Computed values

DFT (r2SCAN) predicts that cubic Al2CoCu (Fm-3m, No. 225) has a mean atomic volume of 12.1 A^3/atom.
Experiment gives unstrained NdBa2SbO6 (Fm-3m) a volume of 15.59 Å³/atom (diffraction). CHGNet 0.3.0 (machine-learned potential) gives rhombohedral NdBa2SbO6 (R-3, No. 148) ([0001] axis strained uniaxially by -3.6%) a mean atomic volume of 16.1 A^3/atom.
DFT (PBE) predicts that orthorhombic In3AuPAs3 (Amm2, No. 38) has a mean atomic volume of 27.7 A^3/atom.
MACE-MPA-0 (machine-learned potential) predicts that rhombohedral SnPbLa2O6 (R-3, No. 148) ([11-20] axis strained uniaxially by +1.2%) has a mean atomic volume of 16.8 A^3/atom.
Experiment gives unstrained Si3N4 (P63/m) a volume of 10.39 Å³/atom (200 K, diffraction). DFT (PBEsol) gives β-Si3N4 (P63/m, No. 176) ([1-100] axis strained uniaxially by +1.2%) a mean atomic volume of 10.5 A^3/atom.
DFT (PBEsol) gives monoclinic WSnO5 (Pm, No. 6) ([001] axis strained uniaxially by +1.2%) a mean atomic volume of 13.8 A^3/atom.
DFT (PBE) predicts that hexagonal AlInO3 (P63/mmc, No. 194) has a mean atomic volume of 11.3 A^3/atom.
MACE-MPA-0 (machine-learned potential) predicts that orthorhombic AlTaB4 (Pmmm, No. 47) has a mean atomic volume of 8.9 A^3/atom.